SrNiAuCd (R3m); r²SCAN; crystallographic density D_x: 8.069 g/cm^3; ⟨d_NN⟩: 2.730 Å; a: 4.540 Å; length of lattice vector c: 15.76 Å; mean bond length between the Cd site and its 6 nearest neighbours: 2.683 Å
Sn3Ge3SeSTe4 (Cm); PBEsol; crystallographic density D_x: 6.180 g/cm^3; cell length b: 4.198 Å; angle between the a and c axes of the conventional cell: 108.8 °; average distance from S to its 3 nearest neighbors: 2.688 Å
TaTiGe (I4/mmm); r²SCAN; crystallographic density D_x: 10.33 g/cm^3; ⟨d_NN⟩: 2.642 Å; a: 3.654 Å; length of lattice vector c: 14.52 Å; mean bond length between the Ta site and its 5 nearest neighbours: 2.679 Å
K2GaO2F (P-3m1); r²SCAN; crystallographic density D_x: 4.097 g/cm^3; ⟨d_NN⟩: 2.300 Å; a: 3.138 Å; length of lattice vector c: 9.452 Å; mean bond length between the Ga site and its 6 nearest neighbours: 2.073 Å
HfTaW2Mo4 (P4/mmm); r²SCAN; crystallographic density D_x: 14.04 g/cm^3; ⟨d_NN⟩: 2.767 Å; a: 4.526 Å; length of lattice vector c: 6.411 Å; mean bond length between the Hf site and its 8 nearest neighbours: 2.786 Å
MgLaLuSiO6 (R3); r²SCAN; crystallographic density D_x: 7.184 g/cm^3; ⟨d_NN⟩: 1.924 Å; a: 5.359 Å; length of lattice vector c: 12.89 Å; average distance from La to its 12 nearest neighbors: 2.687 Å; average distance from Lu to its 12 nearest neighbors: 2.669 Å
Pd2CuZn (P4mm); PBEsol; crystallographic density D_x: 10.62 g/cm^3; ⟨d_NN⟩: 2.529 Å; a: 2.888 Å; length of lattice vector c: 6.406 Å; mean bond length between the Pd site and its 12 nearest neighbours: 2.741 Å
CsRbPb2Cl6 (Pmn2_1); PBEsol; crystallographic density D_x: 4.466 g/cm^3; ⟨d_NN⟩: 2.931 Å; a: 4.395 Å; cell length b: 9.043 Å; length of lattice vector c: 15.82 Å; average first-shell bond length around the Cl site: 2.896 Å
CuGa2AsSe2 (I-4m2); r²SCAN; crystallographic density D_x: 5.445 g/cm^3; ⟨d_NN⟩: 2.419 Å; a: 3.966 Å; length of lattice vector c: 16.90 Å; mean bond length between the Se site and its 4 nearest neighbours: 2.431 Å
Fe2PdAl3 (P-3m1); r²SCAN; crystallographic density D_x: 6.737 g/cm^3; ⟨d_NN⟩: 2.463 Å; a: 4.106 Å; length of lattice vector c: 5.048 Å; average distance from Fe to its 8 nearest neighbors: 2.505 Å; average distance from Pd to its 8 nearest neighbors: 2.547 Å
FrCdI2Cl (P4/mmm); HSE06; crystallographic density D_x: 5.354 g/cm^3; ⟨d_NN⟩: 3.074 Å; a: 6.045 Å; length of lattice vector c: 5.303 Å; average distance from Cl to its 2 nearest neighbors: 2.652 Å; average distance from I to its 2 nearest neighbors: 3.022 Å
Hf2Ta2CN3 (Cmmm); r²SCAN; crystallographic density D_x: 14.18 g/cm^3; ⟨d_NN⟩: 2.194 Å; a: 6.353 Å; cell length b: 8.993 Å; length of lattice vector c: 3.169 Å; mean bond length between the Ta site and its 6 nearest neighbours: 2.248 Å
MnRu4Ga3 (R-3m); r²SCAN (remark: not the ground state); crystallographic density D_x: 10.35 g/cm^3; ⟨d_NN⟩: 2.566 Å; a: 4.233 Å; length of lattice vector c: 20.73 Å; average first-shell bond length around the Ru site: 2.703 Å
SnZnSeTe (Pmn2_1); rVV10; crystallographic density D_x: 5.279 g/cm^3; ⟨d_NN⟩: 2.705 Å; a: 4.275 Å; cell length b: 12.67 Å; length of lattice vector c: 4.538 Å; mean bond length between the Zn site and its 3 nearest neighbours: 2.635 Å
ScTaAg (P4/nmm); r²SCAN; crystallographic density D_x: 9.559 g/cm^3; ⟨d_NN⟩: 2.853 Å; a: 3.527 Å; length of lattice vector c: 9.323 Å; mean bond length between the Sc site and its 14 nearest neighbours: 3.149 Å
Ba4SeS2Te (Pmmm); HSE06; crystallographic density D_x: 4.643 g/cm^3; ⟨d_NN⟩: 3.280 Å; a: 4.686 Å; cell length b: 6.661 Å; length of lattice vector c: 9.397 Å; average distance from Se to its 6 nearest neighbors: 3.267 Å
SrYAuS3 (Cmcm); r²SCAN; crystallographic density D_x: 5.680 g/cm^3; ⟨d_NN⟩: 2.618 Å; a: 4.013 Å; cell length b: 13.27 Å; length of lattice vector c: 10.31 Å; mean bond length between the Au site and its 4 nearest neighbours: 2.515 Å
chalcopyrite BeCN2; HSE06; crystallographic density D_x: 3.383 g/cm^3; ⟨d_NN⟩: 1.532 Å; a: 3.733 Å; length of lattice vector c: 6.910 Å; mean bond length between the C site and its 4 nearest neighbours: 1.481 Å
BaBe2PAs (I4mm); HSE06; crystallographic density D_x: 4.640 g/cm^3; ⟨d_NN⟩: 2.478 Å; a: 3.792 Å; length of lattice vector c: 13.00 Å; mean bond length between the Ba site and its 20 nearest neighbours: 3.596 Å
In (Cmcm); PBEsol; crystallographic density D_x: 7.395 g/cm^3; ⟨d_NN⟩: 3.237 Å; a: 3.237 Å; cell length b: 6.013 Å; length of lattice vector c: 5.298 Å; mean bond length between the In site and its 12 nearest neighbours: 3.320 Å; vs measured: In (face-centred tetragonal, I4/mmm): density 7.3 g/cm³ (293 K)
K3Ag2AuCl6 (C2/m); PBEsol; crystallographic density D_x: 2.773 g/cm^3; ⟨d_NN⟩: 2.488 Å; a: 8.370 Å; cell length b: 14.35 Å; length of lattice vector c: 7.851 Å; angle between the a and c axes of the conventional cell: 109.4 °
Ga2TeSe (Pm); rVV10; crystallographic density D_x: 5.009 g/cm^3; ⟨d_NN⟩: 2.543 Å; a: 6.921 Å; cell length b: 4.022 Å; length of lattice vector c: 8.620 Å; angle between the a and c axes of the conventional cell: 107.0 °
Cs2Na2TiTe4 (C222); r²SCAN; crystallographic density D_x: 3.709 g/cm^3; ⟨d_NN⟩: 3.021 Å; a: 7.251 Å; cell length b: 15.04 Å; length of lattice vector c: 7.145 Å; mean bond length between the Na site and its 4 nearest neighbours: 3.033 Å
Zn2SnSe3S (Cm); HSE06; crystallographic density D_x: 4.834 g/cm^3; ⟨d_NN⟩: 2.420 Å; a: 8.065 Å; cell length b: 7.979 Å; length of lattice vector c: 6.809 Å; angle between the a and c axes of the conventional cell: 125.6 °
Cd6ZrO8 (Fm-3m); r²SCAN; crystallographic density D_x: 7.157 g/cm^3; ⟨d_NN⟩: 2.239 Å; a: 9.395 Å; mean bond length between the Cd site and its 6 nearest neighbours: 2.357 Å
CdAsP (C2); r²SCAN; crystallographic density D_x: 5.065 g/cm^3; ⟨d_NN⟩: 2.386 Å; a: 4.593 Å; cell length b: 11.17 Å; length of lattice vector c: 6.008 Å; angle between the a and c axes of the conventional cell: 111.8 °
Ti6HfTa2In3 (Cmmm); PBEsol; crystallographic density D_x: 8.960 g/cm^3; ⟨d_NN⟩: 2.815 Å; a: 4.731 Å; cell length b: 14.17 Å; length of lattice vector c: 6.482 Å; mean bond length between the Ta site and its 8 nearest neighbours: 2.793 Å
CuAl (Pm); r²SCAN; crystallographic density D_x: 5.678 g/cm^3; ⟨d_NN⟩: 2.540 Å; a: 6.356 Å; cell length b: 2.760 Å; length of lattice vector c: 6.543 Å; angle between the a and c axes of the conventional cell: 112.7 °; vs measured: CuAl (η, C2/m): density 5.31 g/cm³
HfAs2 (P4/nmm); r²SCAN; crystallographic density D_x: 9.631 g/cm^3; ⟨d_NN⟩: 2.746 Å; a: 3.741 Å; length of lattice vector c: 8.091 Å; average first-shell bond length around the As site: 2.776 Å
Pt5CdP (P4/mmm); r²SCAN; crystallographic density D_x: 16.90 g/cm^3; ⟨d_NN⟩: 2.531 Å; a: 3.933 Å; length of lattice vector c: 7.106 Å; mean bond length between the Cd site and its 12 nearest neighbours: 2.857 Å
BaMgBiF (P4/nmm); r²SCAN; crystallographic density D_x: 6.030 g/cm^3; ⟨d_NN⟩: 2.814 Å; a: 4.660 Å; length of lattice vector c: 9.882 Å; mean bond length between the Bi site and its 4 nearest neighbours: 2.942 Å; vs measured: a = 4.636, c = 9.86 Å (LaOAgS-type (1111) tetragonal, 293 K, powder XRD)
CaSr2Sb2 (P-3m1); PBEsol; crystallographic density D_x: 4.304 g/cm^3; ⟨d_NN⟩: 3.266 Å; a: 5.436 Å; length of lattice vector c: 6.918 Å; mean bond length between the Ca site and its 12 nearest neighbours: 3.617 Å